Simulation summary

Task: estimate the r²SCAN0 result for Si (space group P2$_{1}$/m, no. 11) (P = 4 GPa).
Answer: computed band gap 1.5 eV
In experiments on Si (diamond cubic, Fd-3m) at ambient pressure, the band gap is 1.1 eV.

Q: What does DFT-HSE06 give for TlInZnSiTe$_{4}$ (space group I222, no. 23) (+1% uniaxial deformation along [100])?
A: The computed band gap is 0.6 eV.

Q: What does r²SCAN+SOC give for TaCu$_{2}$In (space group Fm-3m, no. 225) ((110) in-plane biaxial strain of +3%, no out-of-plane cell relaxation)?
A: The computed band gap is 0.0 eV.

Task: estimate the DFT-HSE06 result for HfTaC2 (space group R-3m).
Answer: computed band gap 0.0 eV

Task: estimate the DFT-PBEsol result for Y$_{3}$CuSe$_{6}$ (space group P-1, no. 2).
Answer: computed band gap 0.0 eV

Q: What does optB86b-vdW give for MgCd4Se5 (space group I-4m2)?
A: The computed band gap is 0.8 eV.

Task: estimate the DFT-HSE06 result for Ca$_{3}$PBrI$_{2}$ (space group Pm, no. 6) (fixed Cd$_{3}$PBrI$_{2}$ cell).
Answer: computed band gap 2.8 eV

Task: estimate the rev-vdW-DF2 result for W$_{2}$Cr$_{3}$Mo (space group Amm2, no. 38).
Answer: computed band gap 0.0 eV

Task: estimate the HSE06+D3(BJ) result for TiNBr (space group Pmmn, no. 59) (fixed HfNBr cell).
Answer: computed band gap 1.4 eV

Q: What does DFT-HSE06 give for Hg$_{2}$Zn$_{4}$S$_{3}$Se$_{3}$ (space group P3m1, no. 156) (-2% uniaxial deformation along [0001])?
A: The computed band gap is 1.6 eV.

Task: estimate the RS-DDH result for CdGa$_{2}$Se$_{4}$ (space group P-42m, no. 111) (fixed CdGa$_{2}$S$_{4}$ cell).
Answer: computed band gap 2.4 eV
In experiments on unstrained CdGa2Se4 (I-4), the band gap is 2.43 eV (single crystal, photoelectric measurements).

Q: What does RS-DDH give for N2S3O2 (space group C2/c) (at 4 GPa)?
A: The computed band gap is 2.3 eV.